{"compound": "HfSi3O8", "space_group": "C2/m, #12", "method": "DFT (PBEsol)", "average volume per atom [Å³/atom]": 8.9}
{"compound": "Co3Ni2Si10", "space_group": "C2/m, #12", "system": "-3% uniaxial deformation along [100], cell otherwise fixed", "method": "DFT (PBEsol)", "calculated band-gap energy [eV]": 0.00}
{"compound": "SbFeO3", "space_group": "R3m, #160", "method": "revTPSS", "net spin moment [μB/atom]": 0.00}
{"compound": "WMoO4", "space_group": "Cm", "system": "at 1 GPa", "method": "r2SCAN+rVV10", "calculated band-gap energy [eV]": 0.90}
{"compound": "LuSc5Ta2O14", "space_group": "C2", "system": "+1.2% biaxial strain in the (001) plane", "method": "DFT (PBEsol)", "average volume per atom [Å³/atom]": 11.8}
{"compound": "ordered Sc0.8Ga0.2N", "space_group": "C2/m, #12", "method": "HSE03", "calculated band-gap energy [eV]": 1.26}
{"compound": "Ta3AlC2", "space_group": "P63/mmc", "system": "-1.5% uniaxial strain along [0001]", "method": "DFT (r2SCAN)", "avg. transverse strain εT [%]": 0.354}
{"compound": "Ta3CN2", "space_group": "Amm2, #38", "system": "uniaxial strain ε = +0.8% along [100]", "method": "PET-OMat-S (machine-learned potential)", "average volume per atom [Å³/atom]": 11.8}
{"compound": "LaTiO2S", "space_group": "P4/mmm, #123", "system": "at a pressure of 2 GPa", "method": "DFT (PBE)", "average volume per atom [Å³/atom]": 15.1}
{"compound": "Ga3Al4P7", "space_group": "R3m, #160", "system": "ordered R3m structure with 14% unlike-atom pairs", "method": "DFT (r2SCAN)", "crystallographic density Dx [g/cm^3]": 3.100, "average nearest-neighbor distance ⟨dNN⟩ [Å]": 2.366, "lattice parameter a [Å]": 3.866, "c [Å]": 66.28}
{"compound": "TiSiO4", "space_group": "Cmmm, #65", "method": "DFT (PBEsol)", "bulk modulus B [GPa]": 257}
{"compound": "CdCO", "space_group": "I212121, #24", "method": "DFT (PBEsol)", "ΔEf [eV atom⁻¹]": 0.28}
{"compound": "ordered CdS0.5Se0.5", "space_group": "P-4m2, #115", "system": "uniaxial strain ε = -1% along [100]", "method": "Stillinger-Weber (force field)", "lowest zone-center optical phonon frequency (negative if imaginary) [1/cm]": 117.8}
{"compound": "Sn3Ge4Si3", "space_group": "Cm", "system": "+3% biaxial strain in the (11-20) plane", "method": "DFT (r2SCAN)", "calculated band-gap energy [eV]": 0.00}
{"compound": "Ba2TaIrO6", "space_group": "P4/mmm, #123", "method": "DFT (PBEsol)", "average volume per atom [Å³/atom]": 13.3}
{"compound": "Lu2Si2O7", "space_group": "Fd-3m, #227", "method": "DFT (r2SCAN)", "mh* (harmonic average over directions) [mₑ]": 1.344}
{"compound": "ordered Sn0.25Si0.75O2", "space_group": "Immm, #71", "method": "DFT (r2SCAN)", "average volume per atom [Å³/atom]": 8.9}
{"compound": "InGa3P3As", "space_group": "Cm, #8", "system": "ε_biax = -3% in the (001) plane, all other strains zero", "method": "DFT (PBEsol)", "me* [mₑ]": 0.29}
{"compound": "LaYAl2O6", "space_group": "P-3m1, #164", "method": "DFT (PBEsol)", "mh* (harmonic average over directions) [mₑ]": 1.661, "Hill shear modulus [GPa]": 64.65, "E_Hill [GPa]": 171.9, "elastic stiffness coefficient c11 [GPa]": 210.9, "elastic stiffness coefficient c12 [GPa]": 129.2}
{"compound": "α-quartz SiO2", "space_group": "P3121, #152", "system": "-2% isotropic strain within the (0001) plane", "method": "DFT (PBEsol)", "calculated smallest direct gap [eV]": 6.052, "experiment": "unstrained SiO2 (P42/mnm): optical gap = 8.75 eV (single crystal, 290 K, optical absorption threshold)"}
{"compound": "Sc3InAl2N6", "space_group": "Cm", "method": "DFT (PBE)", "remark": "doubtful", "mh* (harmonic average over directions) [mₑ]": 0.657}
{"compound": "W2HfSi6", "space_group": "C2/m", "method": "DFT (PBEsol)", "ΔEf [eV atom⁻¹]": -0.41}
{"compound": "Zr2Fe4SnC", "space_group": "P4/mmm, #123", "method": "DFT (PBEsol)", "crystallographic density Dx [g/cm^3]": 8.646, "average nearest-neighbor distance ⟨dNN⟩ [Å]": 2.526, "lattice parameter a [Å]": 4.162, "c [Å]": 5.948, "average distance from the Zr site to its first coordination shell [Å]": 2.667}
{"compound": "In3NSb2", "space_group": "Immm, #71", "system": "at a pressure of 3 GPa", "method": "DFT (LDA)", "density of electronic states g(E) within roughly 0.2 eV on either side of the Fermi level [states/eV per atom]": 0.310}